ScIrCu6 in Fm-3m
functional: DFT-PBEsol
volume: 13 Å³ per atom

Ga4BP4Sb in R3m, at 6 GPa
functional: DFT (LDA)
volume: 18 Å³ per atom

Ba2AlBiO6 in Fm-3m
functional: DFT-PBEsol
volume: 13 Å³ per atom

bismuth oxyselenide (Bi2O2Se) in I4/mmm, ε_biax = +2% in the (100) plane
functional: DFT (LDA)
volume: 19 Å³ per atom
measured: unstrained Bi2O2Se (I4/mmm): volume = 18.49 Å³/atom (diffraction)